| compound | symmetry | system | measured | theory | remark | result |
|---|---|---|---|---|---|---|
| monoclinic TaMoC₂ | C2/m | lattice parameters set to TaNbC₂ values | - | revPBE+SOC | doubtful | D(E) averaged from about 0.4 eV below to about 0.4 eV above EF 0.457 states/eV per atom |
| monoclinic Cu₆SbAsS₈ | Pm | - | - | rSCAN | - | D(E) averaged from about 0.4 eV below to about 0.4 eV above EF 0.249 states/eV per atom |
| kagome LuMn₆Sn₆ | - | alternating spin-up and spin-down (0001) planes | LuMn6Sn6 (P6/mmm): ordered moment = 2.15 μB (for Mn, roughly, at 2 K, by neutron diffraction) | DFT-PBE | - | D(E) averaged from about 0.4 eV below to about 0.4 eV above EF 0.704 states/eV per atom; maximum local spin moment 2.483 μ_B; energy difference ΔE with respect to the ferromagnetically initialised state 31.79 meV per Mn atom |
| fcc Ni | - | spin-paired calculation | - | DFT-PBEsol | doubtful: the average over energy may be far from the value at the Fermi level itself, and can even change the other way | D(E) averaged from about 0.4 eV below to about 0.4 eV above EF 2.112 states/eV per atom |
| Co3Pt2Cu3Al8 | Pmm2 | - | - | DFT (LDA) | - | D(E) averaged from about 0.4 eV below to about 0.4 eV above EF 0.420 states/eV per atom |
| ZrTaNb4N6 | P3m1 | +1.5% biaxial strain in the (0001) plane | - | TPSS | - | D(E) averaged from about 0.4 eV below to about 0.4 eV above EF 0.259 states/eV per atom |
| orthorhombic CoCuZn₄Hg₄ | Cmm2 | -3.6% [100] uniaxial strain, lateral dimensions fixed | - | DFT-PBE | - | D(E) averaged from about 0.4 eV below to about 0.4 eV above EF 0.292 states/eV per atom; strain-induced change in total energy 8.605 meV atom⁻¹; axial stress under uniaxial loading (tensile positive) -3.959 GPa |
| monoclinic Pt₅Pd₃Si₈ | Pm | - | - | DFT-PBE | - | D(E) averaged from about 0.4 eV below to about 0.4 eV above EF 0.254 states/eV per atom |
| orthorhombic Ca₃LaTaAl₃O₁₂ | Amm2 | lattice parameters set to Sr₃LaTaAl₃O₁₂ values | - | DFT-PBEsol | - | D(E) averaged from about 0.4 eV below to about 0.4 eV above EF 0.245 states/eV per atom |
| monoclinic CrTiRu₂O₈ | P2/m | - | - | LAK | doubtful | D(E) averaged from about 0.4 eV below to about 0.4 eV above EF 0.642 states/eV per atom |
| triclinic ScNb₂VB₄ | P1 | P1 ordering, 50% unlike pairs | - | vdW-DF-cx | - | D(E) averaged from about 0.4 eV below to about 0.4 eV above EF 0.433 states/eV per atom |
| orthorhombic CoNi₂B₃ | Amm2 | - | - | DFT (r2SCAN) | - | D(E) averaged from about 0.4 eV below to about 0.4 eV above EF 0.365 states/eV per atom |
| Ta3CN2 | Imm2 | +3% biaxial strain in the (001) plane | - | DFT-PBEsol | - | D(E) averaged from about 0.4 eV below to about 0.4 eV above EF 0.233 states/eV per atom; strain-induced change in total energy 37.77 meV atom⁻¹; average in-plane normal stress (+ tensile, − compressive) 16.74 GPa |
| Hf5NbC3N3 | P3m1 | -0.5% biaxial strain in the (0001) plane | - | DFT-PBE | - | D(E) averaged from about 0.4 eV below to about 0.4 eV above EF 0.255 states/eV per atom; strain-induced change in total energy 1.040 meV atom⁻¹; average in-plane normal stress (+ tensile, − compressive) -2.659 GPa |
| Ba3TaTi2O9 | P4/mmm | - | - | LAK | doubtful | D(E) averaged from about 0.4 eV below to about 0.4 eV above EF 0.203 states/eV per atom |
| V3WO8 | Cmmm | - | - | optB86b-vdW | - | D(E) averaged from about 0.4 eV below to about 0.4 eV above EF 0.486 states/eV per atom; spin polarization around the Fermi energy 73.65 %; maximum local spin moment 1.575 μ_B |
| ZnC2S4 | P21/c | -0.5% uniaxial strain along [001] | - | DFT (LDA) | - | D(E) averaged from about 0.4 eV below to about 0.4 eV above EF 0.254 states/eV per atom |
| monoclinic TiMo₂SnS₈ | C2/m | +1.6% (001) biaxial strain | - | BLYP | - | D(E) averaged from about 0.4 eV below to about 0.4 eV above EF 0.529 states/eV per atom |
| SrMg₂ Laves phase | - | lattice parameters set to BaMg₂ values | - | DFT-PBE | - | D(E) averaged from about 0.4 eV below to about 0.4 eV above EF 0.729 states/eV per atom |
| orthorhombic RuMo₃Si₈ | Cmmm | ε_[010] = +1%, uniaxial | - | DFT (r2SCAN) | - | D(E) averaged from about 0.4 eV below to about 0.4 eV above EF 0.308 states/eV per atom |
| trigonal PbSi₅Ge₆ | P3m1 | - | - | DFT-PBEsol | - | D(E) averaged from about 0.4 eV below to about 0.4 eV above EF 0.142 states/eV per atom |
| hexagonal ordered NbS₁.₅Se₀.₅ | P6̄m2 | P3m1 ordering, 15% unlike pairs | - | PBE+D3(BJ) | doubtful | D(E) averaged from about 0.4 eV below to about 0.4 eV above EF 0.691 states/eV per atom |
| monoclinic Ta₃Mo₂VC₆ | Pm | -3% (100) biaxial strain | - | DFT-PBE | - | D(E) averaged from about 0.4 eV below to about 0.4 eV above EF 0.441 states/eV per atom; strain-induced change in total energy 38.84 meV atom⁻¹; average in-plane normal stress (+ tensile, − compressive) -19.28 GPa |
| tetragonal MnPd₅Ni₆ | P4/mmm | - | - | DFT-PBEsol | - | D(E) averaged from about 0.4 eV below to about 0.4 eV above EF 1.456 states/eV per atom; spin polarization around the Fermi energy -37.22 %; maximum local spin moment 3.265 μ_B |
| orthorhombic Ir₂PtCuAl₈ | C222 | ε_[001] = +2.4%, uniaxial | - | RPBE | doubtful: the average over energy may be far from the value at the Fermi level itself, and can even change the other way | D(E) averaged from about 0.4 eV below to about 0.4 eV above EF 0.425 states/eV per atom |
| monoclinic Hf₂CN | C2 | - | - | DFT (LDA) | - | D(E) averaged from about 0.4 eV below to about 0.4 eV above EF 0.236 states/eV per atom |
| orthorhombic Ti₂NbVSi₈ | Pmm2 | - | - | DFT (LDA) | - | D(E) averaged from about 0.4 eV below to about 0.4 eV above EF 0.452 states/eV per atom |
| hexagonal Pb₃C₂Ge | P6₃mc | - | - | DFT (LDA) | doubtful: the average over energy may be far from the value at the Fermi level itself, and can even change the other way | D(E) averaged from about 0.4 eV below to about 0.4 eV above EF 0.304 states/eV per atom |
| tetragonal Li₂PbIn | P4/mmm | P4/mmm ordering, 67% unlike pairs | - | DFT (LDA) | doubtful | D(E) averaged from about 0.4 eV below to about 0.4 eV above EF 0.329 states/eV per atom |
| tetragonal Ba₃ZrTi₂Se₉ | P4mm | (100) in-plane biaxial strain of +2.4%, no out-of-plane cell relaxation | - | DFT-PBE | - | D(E) averaged from about 0.4 eV below to about 0.4 eV above EF 0.247 states/eV per atom |
| orthorhombic Mo₅B₆ | Cmmm | +3% (001) biaxial strain | - | DFT-PBEsol | doubtful: the average over energy may be far from the value at the Fermi level itself, and can even change the other way | D(E) averaged from about 0.4 eV below to about 0.4 eV above EF 0.413 states/eV per atom |
| monoclinic Zr₈C₃N₅ | Cm | - | - | RPBE | - | D(E) averaged from about 0.4 eV below to about 0.4 eV above EF 0.271 states/eV per atom |